At the DFT (r2SCAN) level, a neutral platinum vacancy defect (Vac(Pt)) in Au₂PtY (I4̄m2) (supercell size: 36 atoms, reference: pure elements) shows a formation energy E_f of 1.3 eV.

At the rev-vdW-DF2 level, the (100) surface of VNiSi (Pnma) (14.8 Å film) (remark: doubtful: it includes the strain energy of another functional's geometry) shows a specific surface energy of 3.2 J/m^2.

At the HSE06+D3(BJ) level, Nb substituting for Ga in hexagonal GaTe (P63/mmc) (1 in 16) (remark: doubtful: a missing or small moment may come from starting with too little spin, or none) shows a calculated HOMO-LUMO energy gap ΔEHL of 0.000 eV.

At the MACE-MPA-0 (machine-learned potential) level, a neutral tellurium-on-copper antisite (Te(Cu)) in BiCu₂LaO₂Te₂ (P4mm) (supercell size: 32 atoms, reference: pure elements) shows a formation energy E_f of 1.4 eV.

According to DFT-PBEsol, AuNiMn₄N₂ (P6̄m2) has a DOS near EF (about ±0.4 eV) of 0.675 states/eV per atom, a near-EF spin polarization of -23.79 % and a maximum spin magnetic moment on a single atom of 2.220 μ_B.

At the hybrid DFT (HSE06) level, neutral interstitial carbon (Cᵢ) in NbHf₃C₄ (Cmmm) (supercell size: 32 atoms) shows a DOS near EF (about ±0.4 eV) of 0.180 states/eV per atom.

According to MS-PBEl, a (100) slab of Pd₂Y₃ (P4/mbm) (t_film = 15.4 Å) has a calculated band gap of 0.0 eV.

According to PET-MAD-S 1.6 (machine-learned potential), chlorine substituting for selenium (Cl(Se)) in Y₄AsSe₃ (Pm3̄m) (substituted fraction x = 1/12) has a substitution energy E_sub of 1.2 eV.

At the DFT-PBEsol level, a neutral indium vacancy defect (Vac(In)) in InCe₂Ge₂ (P4/mbm) (supercell size: 30 atoms) shows a DOS near EF (about ±0.4 eV) of 3.436 states/eV per atom, a near-EF spin polarization of 51.37 %, a total magnetic moment per cell of 8.274 μ_B and a maximum spin magnetic moment on a single atom of 0.609 μ_B.

According to r2SCAN+SOC, a (100) slab of Ta₂Zr₃C₅ (C2/m) (t_film = 14.0 Å) (remark: doubtful: it includes the strain energy of another functional's geometry) has a specific surface energy of 4.2 J/m^2.

According to hybrid DFT (HSE06), a (100) slab of AlCuLaSi₂ (I4̄m2) (t_film = 6.1 Å) has a DOS near EF (about ±0.2 eV) of 0.473 states/eV per atom.

According to hybrid DFT (HSE06), Y2C3N6 (C2/m) has a calculated largest energy gap near the Fermi level of 3.572 eV and a calculated HOMO-LUMO energy gap ΔEHL of 3.572 eV.

According to DFT-PBEsol, a (001) slab of NbTaSc₂Ge₂ (≈15-Å-thick layer) has a unit-cell edge length a of 3.882 Å, a mean nearest-neighbour distance of 2.766 Å and a geometric thickness (center to center of the outermost atoms) of 12.28 Å.

At the DFT (r2SCAN) level, a neutral silicon vacancy defect (Vac(Si)) (site 1 of 2) in ordered Ge₀.₆Si₀.₄ (I4̄m2) (30-atom supercell, Ge-rich conditions) shows a formation energy E_f of 3.1 eV.

According to rVV10, V₃Te₂ (I4/mmm) has a minimum optical phonon frequency ω_min at the Γ point (imaginary modes negative) of 45.92 cm^-1.

At the r2SCAN+SOC level, a (010) slab of Ag₂H₂F₅ (Immm) (t_film = 4.8 Å) shows a DOS near EF (about ±0.2 eV) of 0.528 states/eV per atom.

At the DFT (LDA) level, the (100) surface of Rh3GeBi2 (Cmc21) (11.6 Å film) (remark: doubtful: it includes the strain energy of another functional's geometry) shows a specific surface energy of 1.0 J/m^2.

At the DFT (r2SCAN) level, the (010) surface of MoGaO3 (C2/c) (9.1 Å film) (remark: not the ground state; doubtful: the cell's symmetry or starting geometry may have kept it from a lower structure) shows an ionization energy of 5.1 eV.

At the r2SCAN+rVV10 level, GeBi₂Te₄ (Cm) shows a calculated band gap of 0.5 eV. As measured, GeBi2Te4 (trigonal, R-3m) has a band gap of 0.19 eV.

According to OFR2, niobium substituting for silicon (Nb(Si)) (site 2 of 5) in 15R-silicon carbide (R3m) (substituted fraction x = 1/20) (remark: doubtful: it includes the strain energy of another functional's geometry) has a substitution energy E_sub of 3.1 eV.

According to hybrid DFT (HSE06), aluminum substituting for germanium (Al(Ge)) (site 4 of 5) in Ge₅Si₂C (Pm) (x_Al = 2.5%) has a DOS near EF (about ±0.4 eV) of 0.084 states/eV per atom.

At the OFR2 level, bcc indium shows an average volume per atom of 26 Å³/atom. Experimentally, In (I4/mmm) has a volume of 25.49 Å³/atom (diffraction).

At the DFT (r2SCAN) level, gold substituting for aluminum (Au(Al)) (12-fold site) in ε-Al₈Fe₅ (substituted fraction x = 1/16) (remark: doubtful) shows a total magnetic moment per cell of 17.66 μ_B.

According to GW (G₀W₀@r2SCAN), bismuth substituting for magnesium (Bi(Mg)) (site 1 of 3) in wadsleyite (magnesium orthosilicate) (substituted fraction x = 1/8) (remark: doubtful) has a calculated largest energy gap near the Fermi level of 2.701 eV. In experiments on undoped Mg2SiO4 (forsterite, Pnma), the band gap is 8.8 eV.